DFT results

Compound & Space group & System & experimental value & Method & Remark & Result \\
\hline
Ga3AlBP5 & R3m, #160 & -1.5% [11-20] uniaxial strain & - & hybrid DFT (HSE06) & - & lowest q = 0 optical phonon frequency ν_opt (minus sign if imaginary) 64.23 cm-1 \\
TiMoGe & Pmmn & - & - & PET-OMAD-S (machine-learned potential) & - & lowest q = 0 optical phonon frequency ν_opt (minus sign if imaginary) 108.7 cm-1 \\
InAlS2 & C2/c, #15 & - & - & DFT (r2SCAN) & - & lowest q = 0 optical phonon frequency ν_opt (minus sign if imaginary) 33.52 cm-1 \\
TaTiGe & I4/mmm, #139 & - & - & DFT (PBEsol) & - & lowest q = 0 optical phonon frequency ν_opt (minus sign if imaginary) 83.84 cm-1 \\
ZrTiPt2Si2 & P-4m2, #115 & (001) plane strained biaxially by -3% & - & DFT (PBEsol) & - & lowest q = 0 optical phonon frequency ν_opt (minus sign if imaginary) 105.1 cm-1 \\
Sc2CuAgSe4 & Cm, #8 & at 6 GPa & - & DFT (r2SCAN) & - & lowest q = 0 optical phonon frequency ν_opt (minus sign if imaginary) 61.76 cm-1 \\
Al5AsSb4 & R3m, #160 & at 3 GPa & - & HSEsol & - & lowest q = 0 optical phonon frequency ν_opt (minus sign if imaginary) 39.02 cm-1 \\
Al2NP & P-4m2 & - & - & r²SCAN+D3(BJ) & - & lowest q = 0 optical phonon frequency ν_opt (minus sign if imaginary) 124.0 cm-1; relative permittivity ε_r (electronic contribution, averaged over directions) 6.622; zero-frequency electronic refractive index (directional average) 2.573; double refraction (n_e − n_o) 0.089 \\
WTi5 & R32 & - & - & EAM (force field) & - & lowest q = 0 optical phonon frequency ν_opt (minus sign if imaginary) 102.3 cm-1 \\
NiPdAg2O4 & P2/m, #10 & (001) plane strained biaxially by -1% & - & PET-MAD-S 1.6 (machine-learned potential) & - & lowest q = 0 optical phonon frequency ν_opt (minus sign if imaginary) 44.64 cm-1 \\
Ga2AlB2P5 & R3m & - & - & DFT (PBEsol) & - & lowest q = 0 optical phonon frequency ν_opt (minus sign if imaginary) 62.43 cm-1 \\
Fr3CsBr4I4 & Amm2, #38 & - & - & DFT (r2SCAN) & - & lowest q = 0 optical phonon frequency ν_opt (minus sign if imaginary) 11.87 cm-1 \\
gamma-TiCu & P4/nmm & -1.2% biaxial strain in the (100) plane & - & EAM (force field) & - & lowest q = 0 optical phonon frequency ν_opt (minus sign if imaginary) 163.3 cm-1 \\
InAl2P3 & P3m1, #156 & - & - & DFT (PBEsol) & - & lowest q = 0 optical phonon frequency ν_opt (minus sign if imaginary) 63.13 cm-1; isotropic average of the lattice thermal conductivity tensor at 300 K 30.16 W/(m K); lattice thermal conductivity κ_⊥ (normal to c) at 300 K 36.28 W/(m K); lattice thermal conductivity parallel to c (300 K) 17.92 W/(m K); isotropic average of the lattice thermal conductivity tensor at 300 K in the absence of isotopic disorder 30.23 W/(m K) \\
Lu4SnC2Sb & P-6m2, #187 & lattice fixed to that of Sc4SnC2Sb & - & PET-OMAD-S (machine-learned potential) & - & lowest q = 0 optical phonon frequency ν_opt (minus sign if imaginary) 49.61 cm-1 \\
MgIn2Se4 & Fd-3m & - & - & MACE-MPA-0 (machine-learned potential) & - & lowest q = 0 optical phonon frequency ν_opt (minus sign if imaginary) 28.61 cm-1 \\
MgCoO2 & P4/mmm & - & - & SOGGA & not the ground state & lowest q = 0 optical phonon frequency ν_opt (minus sign if imaginary) 198.0 cm-1 \\
Al5As3Bi2 & R3m & on the lattice of Al5As3Sb2 & - & DFT (PBEsol) & - & lowest q = 0 optical phonon frequency ν_opt (minus sign if imaginary) 25.97 cm-1 \\
AgGa3P2Se2 & P-4m2, #115 & - & - & PET-OMAD-S (machine-learned potential) & - & lowest q = 0 optical phonon frequency ν_opt (minus sign if imaginary) 40.10 cm-1; isotropic average of the lattice thermal conductivity tensor at 300 K 2.924 W/(m K); lattice thermal conductivity κ_⊥ (normal to c) at 300 K 3.715 W/(m K); lattice thermal conductivity parallel to c (300 K) 1.341 W/(m K); isotropic average of the lattice thermal conductivity tensor at 300 K in the absence of isotopic disorder 2.963 W/(m K) \\
InAl3AsSb3 & Cm, #8 & at 1 GPa & - & DFT (PBEsol) & - & lowest q = 0 optical phonon frequency ν_opt (minus sign if imaginary) 33.74 cm-1 \\
TiRuCu2 & P4/mmm, #123 & - & - & DFT (PBEsol) & - & lowest q = 0 optical phonon frequency ν_opt (minus sign if imaginary) 174.0 cm-1; 300 K lattice-scattering resistivity in the basal plane 14.85 μΩ cm; ρ_c (phonon-limited, 300 K) 12.40 μΩ cm; electron-phonon coupling strength λ 0.089; electron mean free path at 300 K 28.24 nm \\
infinite-layer SrCuO2 & - & (001) plane strained biaxially by -1.6% & - & DFT (PBEsol) & - & lowest q = 0 optical phonon frequency ν_opt (minus sign if imaginary) 150.5 cm-1 \\
γ-H4NBr & - & +1.5% [100] uniaxial strain & - & PET-OMAD-S+D3(BJ) (machine-learned potential) & - & lowest q = 0 optical phonon frequency ν_opt (minus sign if imaginary) 65.97 cm-1 \\
Re2FeSn3 & Cmmm, #65 & lattice fixed to that of Mn2FeSn3 & - & DFT (r2SCAN) & doubtful & lowest q = 0 optical phonon frequency ν_opt (minus sign if imaginary) 29.93 cm-1 \\
orthorhombic CuGeO3 & Pmma, #51 & - & - & rVV10 & not the ground state & lowest q = 0 optical phonon frequency ν_opt (minus sign if imaginary) 57.88 cm-1 \\
CsPdO6Br & P312, #149 & - & - & DFT (PBEsol) & - & lowest q = 0 optical phonon frequency ν_opt (minus sign if imaginary) 53.46 cm-1; relative permittivity ε_r (electronic contribution, averaged over directions) 5.070; zero-frequency electronic refractive index (directional average) 2.252 \\
rutile GeO2 & P42/mnm & - & electronic permittivity = 4.4 (along c), refractive index = 2.05 (tetragonal, rutile); GeO2 (hexagonal, P3121): size of the birefringence = 0.04 & r²SCAN+D3(BJ) & - & lowest q = 0 optical phonon frequency ν_opt (minus sign if imaginary) 163.5 cm-1; relative permittivity ε_r (electronic contribution, averaged over directions) 3.984; zero-frequency electronic refractive index (directional average) 1.996; double refraction (n_e − n_o) 0.081 \\
GaAl3Sb3As & Pmm2 & -1.5% biaxial strain in the (100) plane & - & hybrid DFT (HSE06) & - & lowest q = 0 optical phonon frequency ν_opt (minus sign if imaginary) 63.66 cm-1 \\
Cd4Zn3S5Te2 & R3m, #160 & at 3 GPa & - & PET-MAD-S 1.6 (machine-learned potential) & - & lowest q = 0 optical phonon frequency ν_opt (minus sign if imaginary) 14.23 cm-1 \\
Au2BrI & P-42_1m, #113 & at 1 GPa & - & HSE06+D3(BJ) & - & lowest q = 0 optical phonon frequency ν_opt (minus sign if imaginary) 25.32 cm-1 \\
Ti2PtPdGa2 & P-6m2 & - & - & DFT (r2SCAN) & - & lowest q = 0 optical phonon frequency ν_opt (minus sign if imaginary) 85.21 cm-1 \\
Rb3LaCl6 & R-3, #148 & - & - & hybrid DFT (HSE06) & - & lowest q = 0 optical phonon frequency ν_opt (minus sign if imaginary) 50.44 cm-1 \\